Mg4As2Se (P-6m2) by r²SCAN -> cell length a 4.498 Å, c 10.84 Å, ρ 2.851 g cm⁻³, average nearest-neighbor distance 2.534 Å
Sr2N (R-3m), at the lattice parameters of Ba2N by PBE+D3(BJ) -> calculated bandgap 0.0 eV
FeCoNi (Imm2) by EAM (force field) -> bulk elastic modulus 156 GPa; vs measured: FeCoNi (alloy, Fm-3m): bulk modulus 177 GPa (from single-crystal sound velocities)
YGa2Al3N6 (P3m1), +2% biaxial strain in the (11-20) plane by GLLB-SC (remark: doubtful) -> mh* (harmonic average over directions) 0.638 m₀
GeBi2S2Te2 (I-4m2) by PET-MAD-S 1.6 (machine-learned potential) -> atomic volume 28 Å3/atom
Y2TaNbO8 (C222), -1.2% axial strain in the [001] direction by PBE (remark: doubtful) -> average electron effective mass 0.50 m₀
CrTi2HfN4 (Pmmm) by PBEsol -> cell length a 3.026 Å, unit-cell edge length b 4.295 Å, c 5.955 Å, ρ 8.202 g cm⁻³, average nearest-neighbor distance 2.084 Å, shortest Ti–X distance (X in the first shell) 2.061 Å
W2O3S3 (Cmm2), -0.5% axial strain in the [010] direction by PBE+D3(BJ) -> atomic volume 23 Å3/atom